First-principles data

GGA-PBEsol run on Sb2Se3, sheet finished: CBM depth below vacuum = 4.4 eV
PBE+D2 run on β-cobalt aluminide (remark: doubtful: it includes the strain energy of another functional's geometry) finished: E_form = -0.6 eV atom⁻¹ [experiment: formation enthalpy -26.4 kcal/mol, or -0.572 eV/atom (CsCl type)]
MACE-MPA-0 (machine-learned potential) run on C3Hf2Zr (space group P-3m1, no. 164) finished: cell volume per atom = 13 Å³ per atom
LDA run on white tin (tin) finished: N(E) within ~0.2 eV of E_F = 0.456 states/eV per atom, Fermi-surface average of v_F = 13.08 10⁵ m/s
GGA-PBE run on LiN3Si2 (space group Cmc21, no. 36), antimony-on-silicon substitution (Sb_Si), sublattice concentration 1/12 finished: total spin magnetic moment of the cell = 0.999 Bohr magnetons, largest local spin magnetic moment μ_spin = 0.240 Bohr magnetons
PET-MAD-S 1.6+D3(BJ) (machine-learned potential) run on 6H-ZnS (space group P63mc), (10-10) surface, 7.8 Å film finished: surface energy σ = 1.1 J m-2
GGA-PBEsol run on Mg2O4SnZn(110) surface (space group I4mm, no. 107), slab thickness = 6.5 Å finished: surface energy σ = 0.5 J m-2
PBE+D3 run on zinc-blende aluminium phosphide(110) surface, slab thickness = 7.7 Å (remark: doubtful: it includes the strain energy of another functional's geometry) finished: surface energy σ = 1.2 J m-2
optB88-vdW run on S4Se2W3 (space group Cm, no. 8), two-dimensional (2D) nanosheet, 1 ML (remark: doubtful) finished: CBM depth below vacuum = 3.6 eV
PBE0@PBE run on Ta2O5 (tantala) (space group Pmmn, no. 59) finished: calculated VBM–CBM gap = 4.8 eV [experiment: Ta2O5 (phase not stated): band gap 3.85 eV (crystalline)]
GGA-PBEsol run on KLiBi2O6 (space group R32) (remark: doubtful: the gap is so narrow that the bands may be inverted) finished: electron band mass = 1.04 m_e
LDA run on beta-bismuth monoiodide, sulfur-on-iodine substitution (S_I) (site 2 of 2), sublattice concentration 1/12 finished: calculated largest gap near E_F = 0.335 eV, calculated gap between the highest occupied and lowest unoccupied levels = 0.000 eV [experiment: BiI (C2/m): band gap 0.14 eV (ARPES on cleaved)]
LDA run on AgCo5Pd (space group P21/m, no. 11) (remark: doubtful: it includes the strain energy of another functional's geometry) finished: mixing enthalpy with respect to R-3m Co5Pd2 and R-3m Co5Ag2 = 7.345 meV atom⁻¹
r²SCAN run on Li2VO2F (lithium vanadium oxyfluoride) (space group C2/m, no. 12), (100) face, slab thickness = 8.8 Å finished: calculated VBM–CBM gap = 0.0 eV
GGA-PBE run on ordered Ge0.2Si0.8 (space group C2/m, no. 12), arsenic-on-germanium substitution (As_Ge), sublattice concentration 1/6 finished: length of lattice vector a = 6.789 Å, cell parameter along the b axis = 3.912 Å, lattice constant c = 16.03 Å, average nearest-neighbor distance at the 4-coordinate dopant site = 2.445 Å, atomic volume change ΔΩ/Ω_0 = -0.174 %
PBE+D3(BJ) run on S2Sb2Te (space group C2/m, no. 12) finished: length of lattice vector a = 6.952 Å, cell parameter along the b axis = 4.018 Å, lattice constant c = 9.650 Å, D_calc = 5.522 g/cc, average nearest-neighbor distance = 2.774 Å, mean nearest-neighbour (NN) distance of sulfur for a coordination number of 3 = 2.687 Å